DFT results

## Ir3Zr5 [No. 193]
TASK results
average DOS within approximately ±0.4 eV of the Fermi level: 0.756 states/eV per atom

## Hf2TaS3Se3 [P3m1], neutral Se vacancy (site 3 of 3), 36-atom cell
HSE06+D3(BJ) results
average DOS within approximately ±0.4 eV of the Fermi level: 0.276 states/eV per atom

## AuLaSi [No. 194], point defect Cu_Au, 12.5% Cu substitution
r²SCAN results
average DOS within approximately ±0.4 eV of the Fermi level: 0.498 states/eV per atom

## Sr2NiCuSb2 [P-6m2]
HSE06 results
remark: doubtful
average DOS within approximately ±0.4 eV of the Fermi level: 0.260 states/eV per atom

## Ga3Al2Zn2Ba [No. 8]
r²SCAN results
average DOS within approximately ±0.4 eV of the Fermi level: 0.255 states/eV per atom
alloy formation enthalpy from the Immm parent compounds BaZn2Al5 and BaZn2Ga5: -4.809 meV per atom

## Sn2Si9C [No. 156], point defect V_Sn^0 (next to 4 Si), 36-atom host supercell
LDA results
average DOS within approximately ±0.4 eV of the Fermi level: 0.160 states/eV per atom

## Mn5Si3-type Zr5Si3 [P63/mcm]
OFR2 results
average DOS within approximately ±0.4 eV of the Fermi level: 0.497 states/eV per atom

## ZrInSeS [R3m]
PBEsol results
average DOS within approximately ±0.4 eV of the Fermi level: 0.423 states/eV per atom

## SnZn3Y4 [No. 166], point defect Cd_Sn, 14.3% Cd substitution
HSE06 results
average DOS within approximately ±0.4 eV of the Fermi level: 0.534 states/eV per atom

## NbRh [P4/mmm], Co substituting for Nb, 1 in 16
HSE06 results
average DOS within approximately ±0.4 eV of the Fermi level: 0.551 states/eV per atom

## AlNb2Sb3 [No. 115], point defect Sb_i^0, 24-atom host supercell
r2SCAN+SOC results
average DOS within approximately ±0.4 eV of the Fermi level: 0.355 states/eV per atom

## Zr7CN6 [No. 12], point defect V_N^0 (site 2 of 3), 42-atom host supercell
optB88-vdW results
average DOS within approximately ±0.4 eV of the Fermi level: 0.321 states/eV per atom

## Zn2AgY5 [No. 69]
LDA results
average DOS within approximately ±0.4 eV of the Fermi level: 1.204 states/eV per atom

## La6As3TeSe2 [P-1], neutral La vacancy (next to 3 As, 1 Se and 2 Te), 36-atom cell
BEEF-vdW results
average DOS within approximately ±0.4 eV of the Fermi level: 0.435 states/eV per atom

## ZnLaSi [No. 119]
PBEsol results
average DOS within approximately ±0.4 eV of the Fermi level: 0.550 states/eV per atom

## half-Heusler NiMgSb
r²SCAN results
average DOS within approximately ±0.4 eV of the Fermi level: 0.464 states/eV per atom

## SnGa5Ba5 [No. 187], point defect Y_Ba (14-fold site), site fraction 1/15
LDA results
average DOS within approximately ±0.4 eV of the Fermi level: 0.428 states/eV per atom

## SrCu3Ge2 [P63/mmc]
HSE06 results
average DOS within approximately ±0.4 eV of the Fermi level: 0.332 states/eV per atom

## tantalum disilicide (TaSi2) [No. 151], point defect Ru_Si, site fraction 1/18
LDA results
average DOS within approximately ±0.4 eV of the Fermi level: 0.381 states/eV per atom

## rock-salt chromium mononitride [No. 225]
AM05 results
remark: not the ground state
average DOS within approximately ±0.4 eV of the Fermi level: 0.953 states/eV per atom
spin polarization near the Fermi level: 58.72 %
maximum site-projected spin moment: 2.390 Bohr magnetons
experimental value: ordered moment 2.4 μB (for Cr, in the orthorhombic phase below the Néel point, by neutron diffraction)

## Cr2Co [I4/mmm]
r²SCAN results
average DOS within approximately ±0.4 eV of the Fermi level: 0.810 states/eV per atom

## Ir2RhGa6 [P-3m1]
PBEsol results
average DOS within approximately ±0.4 eV of the Fermi level: 0.420 states/eV per atom

## WTiO4 [Pmc21]
BLYP results
average DOS within approximately ±0.4 eV of the Fermi level: 0.497 states/eV per atom

## AlRuCaBaO6 [No. 216]
LDA results
remark: not the ground state
average DOS within approximately ±0.4 eV of the Fermi level: 0.476 states/eV per atom
spin polarization near the Fermi level: -0.06 %
maximum site-projected spin moment: 0.682 Bohr magnetons

## tetramanganese nitride (Mn4N) [No. 221], point defect Bi_Mn (12-fold site), 6.25% Bi substitution
r²SCAN results
average DOS within approximately ±0.4 eV of the Fermi level: 0.761 states/eV per atom
spin polarization near the Fermi level: 14.32 %
maximum site-projected spin moment: 3.353 Bohr magnetons

## Au3Ba4 [No. 2], point defect La_Ba (5-fold site), site fraction 1/20
PBEsol results
average DOS within approximately ±0.4 eV of the Fermi level: 0.707 states/eV per atom

## MgAu8Ga2 [P-1], neutral Au vacancy (site 1 of 4), 33-atom cell
HSE06 results
average DOS within approximately ±0.4 eV of the Fermi level: 0.214 states/eV per atom

## TiMo2 [I4/mmm], Hf substituting for Ti, 1 in 9
HSE06 results
average DOS within approximately ±0.4 eV of the Fermi level: 0.700 states/eV per atom

## Ga4AuPd3La2 [No. 115], point defect V_Ga^0 (site 2 of 3), 30-atom host supercell
r²SCAN results
average DOS within approximately ±0.4 eV of the Fermi level: 0.631 states/eV per atom

## MoTi [No. 59]
WC results
average DOS within approximately ±0.4 eV of the Fermi level: 1.190 states/eV per atom

## Ba2Sr2Zn [Fmmm]
PBEsol results
average DOS within approximately ±0.4 eV of the Fermi level: 1.179 states/eV per atom

## Al2PtRhFe2Ti2 [No. 115]
HSE06 results
average DOS within approximately ±0.4 eV of the Fermi level: 0.178 states/eV per atom
spin polarization near the Fermi level: 90.51 %
maximum site-projected spin moment: 1.464 Bohr magnetons